Sc3CoGa3Ge2 in P-62m, -1.5% uniaxial strain along [1-100]
functional: PET-MAD-S 1.6 (machine-learned potential)
average volume per atom: 17 Å³ per atom

AuCl3 (gold(III) chloride) in P2_1/c, at 1.5 GPa
functional: PET-MAD-S 1.6+D3(BJ) (machine-learned potential)
average volume per atom: 24 Å³ per atom
observed: AuCl3 (P21/c) at ambient pressure: volume = 26.81 Å³/atom (diffraction)

Cd3CaO4 in Cmmm
functional: HSE06
average volume per atom: 13 Å³ per atom

SrAuSe2 in C2/m
functional: HSE06
mass per unit volume: 6.539 g/cm³
average nearest-neighbor distance: 2.629 Å
lattice parameter a: 8.385 Å
unit cell dimension b: 12.01 Å
lattice constant c: 4.466 Å
angle β between the conventional lattice vectors a and c: 90.59 degrees